compound	space group	system	measured	functional	remark	result
Si₂H₂Cl₄	P2₁/c	4 GPa	-	r2SCAN+rVV10	-	longest distance from Cl to its first shell of neighbours 2.041 Å; change in volume -19.84 %
Al₂CuIr₂MnZr₂	Fmm2	(100) in-plane biaxial strain of +0.75%	-	DFT (r2SCAN)	-	longest distance from Ir to its first shell of neighbours 3.208 Å; strain normal to the (100) plane -0.622 %
RbCs₂AsF₆	Fm3̄m	-	-	LAK	-	volume 20.8 Å³ per atom
C₂₀H₁₂F₂N₄O₄	C2/c	(100) in-plane biaxial strain of +1.5%	-	optB88-vdW	-	calculated band gap 1.48 eV
Sc₄Ru₃Pd intermetallic	Cmmm	-	-	PET-MAD-S 1.6 (machine-learned potential)	-	energy relative to the P4/mmm order -12.16 meV/atom
NiAs-type BeTe	P6₃/mmc	20 GPa	BeTe (zincblende, F-43m) at ambient pressure: density = 5.09 g/cm³ (calculated density)	DFT (r2SCAN)	-	lattice constant a 3.601 Å; lattice constant c 5.692 Å; density 7.100 g/cm³; mean distance to the nearest neighbour 2.519 Å; shortest distance from Te to its first shell of neighbours 2.519 Å; longest distance from Te to its first shell of neighbours 2.519 Å
Mn₃Pt₂PdNi₆ intermetallic	Pmm2	-	-	DFT (PBEsol)	-	net magnetic moment 1.18 μB per atom
Ru₃Co₂ intermetallic	I4/mmm	under uniaxial strain of +2.4% in the [001] direction, other dimensions fixed	-	DFT (PBEsol)	-	energy relative to the unstrained cell 8.515 meV/atom; uniaxial stress, positive in tension 9.446 GPa
magnesium vanadium oxide (Mg₂V₂O₇)	P1̄	under uniaxial strain of +1% in the [010] direction, other dimensions fixed	-	DFT (PBEsol)	-	calculated smallest direct gap 2.796 eV
cesium thallium ruthenium chloride (CsTlRuCl₆)	F4̄3m	-	-	SevenNet-l3i5 (machine-learned potential)	without LO-TO splitting	highest zone-center phonon frequency 312 cm⁻¹
La₂Se₂HF	P6̄m2	-	-	DFT (PBEsol)	-	hole mass (harmonic mean over directions) 0.992 m_e; shear modulus (Hill average) 49.25 GPa; Young's modulus (Hill average) 123.3 GPa; elastic constant C11 162.8 GPa; elastic constant C12 64.80 GPa
GdBa₂SbO₆	P4/mmm	P4/mmm ordering, 67% unlike pairs	-	DFT (PBEsol)	-	largest spin moment on one atom 6.746 μB; energy relative to the Fm-3m order 68.23 meV/atom
ordered Hf₂Fe₂CuRhAl₀.₅In₁.₅	Fmm2	(001) in-plane biaxial strain of -1%	-	HSE12s	-	calculated band gap 0.00 eV
MnCoIn intermetallic	I4mm	-	-	rMS-RPBEl	-	volume 15.1 Å³ per atom
strontium iridium oxide (Sr₂IrO₄)	I4/mmm	-	Sr2IrO4 (I41/acd): volume = 13.89 Å³/atom (diffraction)	hybrid DFT (HSE06)	-	volume 13.7 Å³ per atom
C₈H₉BrN₂O₃	P1̄	-	-	rVV10	doubtful	mean electron effective mass 4.12 electron masses